First-principles data

Q: What does PBE0@PBE give for a neutral oxygen monovacancy (next to 2 Hf and 1 Sn) in orthorhombic hafnium tin oxide HfSnO$_4$ (Cmmm, no. 65) (24-atom cell)?
A: The calculated maximum bandgap in the neighbourhood of the Fermi energy is 3.992 eV and the calculated HOMO-LUMO energy gap ΔE$_{HL}$ is 3.992 eV.

Q: What does r2SCAN0 give for a neutral gallium monovacancy (site 1 of 2) in monoclinic ordered Ga$_{0.4}$Al$_{0.6}$P (Cm, no. 8) (30-atom cell) (remark: doubtful: the moment doesn't fit the electron count, so bands are partly filled on this k-mesh)?
A: The calculated maximum bandgap in the neighbourhood of the Fermi energy is 1.083 eV, the calculated HOMO-LUMO energy gap ΔE$_{HL}$ is 0.000 eV, the net spin magnetization integrated over the cell is 2 μ_B and the largest on-site spin moment is 0.330 μ_B.

Q: What does DFT-HSE06 give for a neutral bromine monovacancy in hexagonal cesium vanadium bromide CsVBr$_3$ (P6$_3$/mmc, no. 194) (30-atom cell) (remark: not the ground state)?
A: The calculated maximum bandgap in the neighbourhood of the Fermi energy is 2.337 eV, the calculated HOMO-LUMO energy gap ΔE$_{HL}$ is 2.337 eV, the net spin magnetization integrated over the cell is 19 μ_B and the largest on-site spin moment is 2.853 μ_B.

Q: What does DFT-r2SCAN give for a neutral lithium interstitial defect in rock-salt stannous telluride (Fm$\bar{3}$m, no. 225) (32-atom cell)?
A: The calculated maximum bandgap in the neighbourhood of the Fermi energy is 0.243 eV and the calculated HOMO-LUMO energy gap ΔE$_{HL}$ is 0.000 eV.
Measurements on undoped SnTe (Fm-3m) find a band gap of 0.2 eV.

Q: What does PW91 give for ZnSnS3 (R3c)?
A: The calculated maximum bandgap in the neighbourhood of the Fermi energy is 0.282 eV and the calculated HOMO-LUMO energy gap ΔE$_{HL}$ is 0.282 eV.

Q: What does DFT-PBE give for a neutral oxygen monovacancy (site 2 of 2) in monoclinic Y$_4$AsO$_4$Cl (P2/m, no. 10) (30-atom cell)?
A: The calculated maximum bandgap in the neighbourhood of the Fermi energy is 0.596 eV and the calculated HOMO-LUMO energy gap ΔE$_{HL}$ is 0.596 eV.

Task: estimate the PBEsol0 result for Ge2As2Te5 (P-3m1) (remark: doubtful: the k-points may have missed a band edge, or a crossing of bands).
Answer: calculated maximum bandgap in the neighbourhood of the Fermi energy 1.148 eV and calculated HOMO-LUMO energy gap ΔE$_{HL}$ 1.148 eV

Q: What does BLYP give for a neutral aluminum antisite on the gallium site in orthorhombic gallium aluminum arsenide Ga$_2$AlAs$_3$ (Imm2, no. 44) (30-atom cell)?
A: The calculated maximum bandgap in the neighbourhood of the Fermi energy is 0.656 eV and the calculated HOMO-LUMO energy gap ΔE$_{HL}$ is 0.656 eV.

Task: estimate the HSE06@PBE result for trigonal strontium magnesium antimonide SrMg$_2$Sb$_2$ (P$\bar{3}$m1, no. 164).
Answer: calculated maximum bandgap in the neighbourhood of the Fermi energy 1.550 eV and calculated HOMO-LUMO energy gap ΔE$_{HL}$ 1.550 eV

Q: What does PBE+D3(BJ) give for C substituting for N in zinc-blende GaN (F-43m) (1 in 16)?
A: The calculated maximum bandgap in the neighbourhood of the Fermi energy is 1.432 eV and the calculated HOMO-LUMO energy gap ΔE$_{HL}$ is 0.000 eV.
Experimentally, undoped GaN (zincblende, F-43m) has a band gap of 3.3 eV (0 K).

Task: estimate the DFT-PBEsol result for a sheet of BAs.
Answer: calculated maximum bandgap in the neighbourhood of the Fermi energy 0.749 eV and calculated HOMO-LUMO energy gap ΔE$_{HL}$ 0.749 eV

Task: estimate the DFT-HSE06 result for kesterite-type Cu$_2$ZnGeTe$_4$ (under +0.8% of biaxial strain in the (001) plane) (remark: doubtful).
Answer: calculated maximum bandgap in the neighbourhood of the Fermi energy 0.314 eV and calculated HOMO-LUMO energy gap ΔE$_{HL}$ 0.314 eV